{"compound": "Mg5S4Se", "space_group": "R3m", "method": "HSE06 hybrid DFT", "volume [Å³/atom]": 23.4}
{"compound": "LaAgSeS", "space_group": "P3m1", "method": "r2SCAN+SOC", "volume [Å³/atom]": 27.3}
{"compound": "AuInPd2", "space_group": "P4/mmm, tetragonal", "method": "r2SCAN meta-GGA", "volume [Å³/atom]": 16.8}
{"compound": "calcium titanium trioxide", "space_group": "R-3, rhombohedral", "method": "MACE-MPA-0+D3(BJ) (machine-learned potential)", "volume [Å³/atom]": 12.1, "experimental value": "CaTiO3 (Pnma): volume = 11.17 Å³/atom (298 K, diffraction)"}
{"compound": "ZrNiCuAl", "space_group": "P-3m1, trigonal", "method": "EAM (force field)", "volume [Å³/atom]": 15.5}
{"compound": "HfIr7", "space_group": "Fm-3m", "method": "rVV10", "volume [Å³/atom]": 15.4}
{"compound": "La2NiZn", "space_group": "Amm2, orthorhombic", "system": "+3% (001) biaxial strain", "method": "MS0", "volume [Å³/atom]": 25.5}
{"compound": "LaNiIn3", "space_group": "I-4m2, tetragonal", "method": "SevenNet-l3i5 (machine-learned potential)", "volume [Å³/atom]": 24.2}
{"compound": "Rb3BAs2", "space_group": "C2/c, monoclinic", "system": "under 4.5 GPa", "method": "DFT-LDA", "volume [Å³/atom]": 27.1, "experimental value": "Rb3BAs2 (C2/c) at ambient pressure: volume = 34.62 Å³/atom (diffraction)"}
{"compound": "SrScAgS3", "space_group": "Cmcm", "method": "r2SCAN meta-GGA", "volume [Å³/atom]": 21.5}
{"compound": "Ta3Nb3CN2", "space_group": "P3m1, trigonal", "method": "r2SCAN-L", "volume [Å³/atom]": 13.7}
{"compound": "MgPb3S4", "space_group": "P3m1", "method": "vdW-DF-cx", "volume [Å³/atom]": 31.2}
{"compound": "Hf2S3", "space_group": "R-3m, rhombohedral", "method": "rev-vdW-DF2", "volume [Å³/atom]": 19.6}
{"compound": "Mg2Pd3Sb", "space_group": "C2/m, monoclinic", "method": "SOGGA11", "volume [Å³/atom]": 17.3}
{"compound": "Rb2NaRhF6", "space_group": "Fm-3m, cubic", "method": "MACE-MPA-0 (machine-learned potential)", "volume [Å³/atom]": 16.4, "experimental value": "volume = 15.31 Å³/atom (diffraction)"}
{"compound": "Ti4N2AsSb", "space_group": "P-6m2, hexagonal", "method": "r2SCAN meta-GGA", "volume [Å³/atom]": 13.7}
{"compound": "ε-Ag3Sn", "space_group": "Pmmn, orthorhombic", "system": "under uniaxial strain of -0.75% in the [010] direction", "method": "r2SCAN+SOC", "volume [Å³/atom]": 18.8, "experimental value": "unstrained Ag3Sn (Pmmn): volume = 18.49 Å³/atom (diffraction)"}
{"compound": "zinc carbodiimide", "space_group": "I-42d, tetragonal", "method": "HSE06 hybrid DFT", "volume [Å³/atom]": 13.4, "experimental value": "volume = 13.16 Å³/atom (293 K, diffraction)"}
{"compound": "NaLiAgAs", "space_group": "F-43m, cubic", "method": "DFT-LDA", "volume [Å³/atom]": 16.5}
{"compound": "cubic dimagnesium germanide", "method": "r2SCAN+D3(BJ)", "volume [Å³/atom]": 21.1}
{"compound": "iodine(I) chloride", "space_group": "Cm, monoclinic", "method": "rVV10", "volume [Å³/atom]": 36.9, "experimental value": "ICl (P21/c): volume = 35.72 Å³/atom (diffraction)"}
{"compound": "orthorhombic magnesium silicon nitride", "space_group": "Pna21, orthorhombic", "system": "+0.8% (001) biaxial strain", "method": "PET-OMAD-S (machine-learned potential)", "volume [Å³/atom]": 10.8}
{"compound": "In2AlGaSe4", "space_group": "P1, triclinic", "system": "+1.6% (001) biaxial strain", "method": "r2SCAN meta-GGA", "volume [Å³/atom]": 28.5}
{"compound": "Ge3Si3C2", "space_group": "R3m, rhombohedral", "method": "HSE06 hybrid DFT", "volume [Å³/atom]": 15.8}
{"compound": "germanium oxide", "space_group": "C2221, orthorhombic", "method": "GGA-PBEsol", "volume [Å³/atom]": 16.4, "experimental value": "GeO2 (P42/mnm): volume = 9.21 Å³/atom (diffraction)"}
{"compound": "MgCd2ZnSe4", "space_group": "Pm", "system": "at 0.5 GPa", "method": "optB88-vdW", "volume [Å³/atom]": 26.9}
{"compound": "Mn6InGaC2", "space_group": "Fm-3m, cubic", "method": "HSE06 hybrid DFT", "volume [Å³/atom]": 14.7}
{"compound": "CsKAg2O4", "space_group": "C2, monoclinic", "system": "-3% (001) biaxial strain", "method": "SCAN+rVV10", "volume [Å³/atom]": 21.0}
{"compound": "2-manganese tetraphosphide", "system": "-2% (010) biaxial strain", "method": "GGA-PBEsol", "volume [Å³/atom]": 13.7, "experimental value": "unstrained MnP4 (P-1): volume = 14.61 Å³/atom (diffraction)"}
{"compound": "CaAg2P", "space_group": "Cm, monoclinic", "method": "rev-vdW-DF2", "volume [Å³/atom]": 22.1}
{"compound": "V3Mo5", "space_group": "P4/mmm, tetragonal", "method": "OFR2", "volume [Å³/atom]": 14.5}
{"compound": "La4Mg3Ga", "space_group": "R-3m, rhombohedral", "method": "HSEsol+SOC", "volume [Å³/atom]": 29.1}